Crystal  Space group  Case  lab value  Method  Volume [Å³/atom]
tetragonal CHN  #107  at p = 1.5 GPa  -  LDA  9.6
LuPd₅Al₄  #123  -  -  HSE03  15.3
MgGa  C2/m  -0.8% uniaxial strain along [001]  unstrained MgGa (I41/a): volume 19.16 Å³/atom (diffraction)  BEEF-vdW  19.9
V2CrMo3Mn6  I4mm  at 4.5 GPa  -  PBEsol  11.9